{"formula": "ordered Sn0.125Si0.875", "sg": "No. 160", "xc": "r2SCAN", "remark": "doubtful: the gap is so narrow that the bands may be crossed or inverted", "calculated minimum direct energy gap [eV]": 0.653}
{"formula": "rock-salt calcium oxide", "sg": "No. 225", "observed": "smallest direct gap = 6.88 eV (NaCl type, single crystal, 2 K, direct gap at X point)", "xc": "GLLB-SC", "calculated minimum direct energy gap [eV]": 7.596}
{"formula": "zinc-blende beryllium telluride", "observed": "smallest direct gap = 4.1 eV (298 K)", "xc": "LDA", "calculated minimum direct energy gap [eV]": 3.589}
{"formula": "zinc-blende BP", "sg": "F-43m", "observed": "BP (F-43m): smallest direct gap = 4.25 eV (film, photo- and electroreflectance)", "xc": "PBE", "calculated minimum direct energy gap [eV]": 3.426}
{"formula": "AsB3N2", "sg": "No. 119", "case": "-0.8% biaxial strain in the (001) plane", "xc": "PBEsol", "calculated minimum direct energy gap [eV]": 0.841}
{"formula": "AlKSi", "sg": "No. 216", "xc": "HSE06", "calculated minimum direct energy gap [eV]": 0.703}
{"formula": "ScAlN2", "sg": "P-4m2", "xc": "r2SCAN", "calculated minimum direct energy gap [eV]": 3.394}
{"formula": "antifluorite Li2Se", "sg": "Fm-3m", "case": "at 6 GPa", "xc": "HSEsol", "calculated minimum direct energy gap [eV]": 4.953}
{"formula": "hexagonal sodium phosphide", "sg": "No. 194", "case": "+2% biaxial strain in the (0001) plane, other dimensions held", "xc": "PBEsol", "calculated minimum direct energy gap [eV]": 0.372}
{"formula": "Ca2N2Zn", "sg": "No. 139", "observed": "smallest direct gap = 1.9 eV (crystalline Ca2N2Zn, powder)", "xc": "GW (G₀W₀@PBE)", "calculated minimum direct energy gap [eV]": 1.990}
{"formula": "KYSe2", "sg": "R-3m", "case": "on the lattice of KYS2", "xc": "WC", "calculated minimum direct energy gap [eV]": 2.295}
{"formula": "GaGeHSr", "sg": "No. 156", "xc": "PW91", "calculated minimum direct energy gap [eV]": 0.498}
{"formula": "ZB gallium arsenide", "case": "+1.2% uniaxial strain along [110]", "observed": "unstrained GaAs (zincblende, F-43m): band gap = 1.43 eV", "xc": "GW (G₀W₀@PBE)", "calculated minimum direct energy gap [eV]": 1.106}
{"formula": "MgZnSe2", "sg": "R-3m", "case": "+2% biaxial strain in the (0001) plane, other dimensions held", "xc": "GLLB-SC", "calculated minimum direct energy gap [eV]": 1.481}
{"formula": "half-Heusler HfPtGe", "sg": "F-43m", "case": "+1.6% uniaxial strain along [001]", "xc": "r2SCAN", "calculated minimum direct energy gap [eV]": 1.498}
{"formula": "Cu2O", "sg": "Pn-3m", "observed": "band gap = 2.17 eV", "xc": "HSE06", "calculated minimum direct energy gap [eV]": 2.099}
{"formula": "ordered AlAs0.5Sb0.5", "sg": "No. 115", "case": "+1.2% uniaxial strain along [001]", "xc": "HSE06", "calculated minimum direct energy gap [eV]": 1.414}
{"formula": "ZrO2", "sg": "P42/nmc", "case": "at 7.5 GPa", "observed": "ZrO2 (tetragonal, P42/nmc): smallest direct gap = 5.87 eV (film, nanostructure, 5 nm layers in Al2O3 nanolaminate, Al2O3 absorption subtracted, optical transmission and reflection)", "xc": "SCAN", "calculated minimum direct energy gap [eV]": 4.736}
{"formula": "calcite-type scandium borate", "xc": "LDA", "calculated minimum direct energy gap [eV]": 4.290}
{"formula": "As2CaMg2", "sg": "No. 164", "case": "+1.5% biaxial strain in the (0001) plane", "xc": "HSE06@PBE", "calculated minimum direct energy gap [eV]": 2.180}
{"formula": "wurtzite zinc selenide", "sg": "No. 186", "observed": "band gap = 2.8 eV (wurtzite, 300 K, direct)", "xc": "LDA", "calculated minimum direct energy gap [eV]": 1.415}
{"formula": "BiCl6Cs2Li", "sg": "No. 225", "xc": "HSE06@PBE", "calculated minimum direct energy gap [eV]": 4.892}
{"formula": "zinc-blende gallium phosphide", "observed": "smallest direct gap = 2.9 eV (300 K)", "xc": "GW (G₀W₀@PBEsol)", "calculated minimum direct energy gap [eV]": 2.720}
{"formula": "rock-salt strontium oxide", "case": "+1.5% biaxial strain in the (001) plane", "observed": "unstrained SrO (NaCl type, Fm-3m): smallest direct gap = 5.79 eV (single crystal, 2 K, direct gap at X point)", "xc": "GW (G₀W₀@PBE)", "calculated minimum direct energy gap [eV]": 5.031}
{"formula": "rock-salt sodium chloride", "observed": "band gap = 8.5 eV (NaCl type)", "xc": "HSE06@PBE", "calculated minimum direct energy gap [eV]": 6.492}
{"formula": "half-Heusler TiNiSn", "sg": "F-43m", "xc": "PBE", "calculated minimum direct energy gap [eV]": 1.207}
{"formula": "B3 beryllium selenide", "case": "-2.25% biaxial strain in the (001) plane", "observed": "unstrained BeSe (zincblende, F-43m): smallest direct gap = 5.5 eV (direct gap at zone centre)", "xc": "HSE06@PBE", "calculated minimum direct energy gap [eV]": 5.632}
{"formula": "BaGaGeH", "sg": "No. 156", "xc": "PBEsol", "calculated minimum direct energy gap [eV]": 0.204}
{"formula": "RbLiSe", "sg": "P4/nmm", "xc": "PBEsol", "calculated minimum direct energy gap [eV]": 2.439}
{"formula": "CsBr2F", "sg": "P4/mmm", "case": "+1% biaxial strain in the (001) plane", "xc": "AM05", "calculated minimum direct energy gap [eV]": 1.681}
{"formula": "zinc-blende aluminum phosphide", "sg": "No. 216", "case": "+2.4% uniaxial strain along [001], other dimensions held", "observed": "unstrained AlP (F-43m): smallest direct gap = 3.62 eV", "xc": "HSE06@PBE", "calculated minimum direct energy gap [eV]": 3.891}
{"formula": "GaHSnSr", "sg": "No. 156", "case": "-0.8% biaxial strain in the (0001) plane", "xc": "PBE", "calculated minimum direct energy gap [eV]": 0.525}